CuAl4 in Immm; DFT-PBEsol; volume: 15.1 Å³/atom
KNaTe in Pnma; DFT-PBE; volume: 34.8 Å³/atom [measured: volume 33.78 Å³/atom (diffraction)]
monoclinic CoGe; SevenNet-l3i5 (machine-learned potential); volume: 13.4 Å³/atom
La2Y2ScAl3O12 in P-4, no. 81; MACE-MPA-0 (machine-learned potential); volume: 11.3 Å³/atom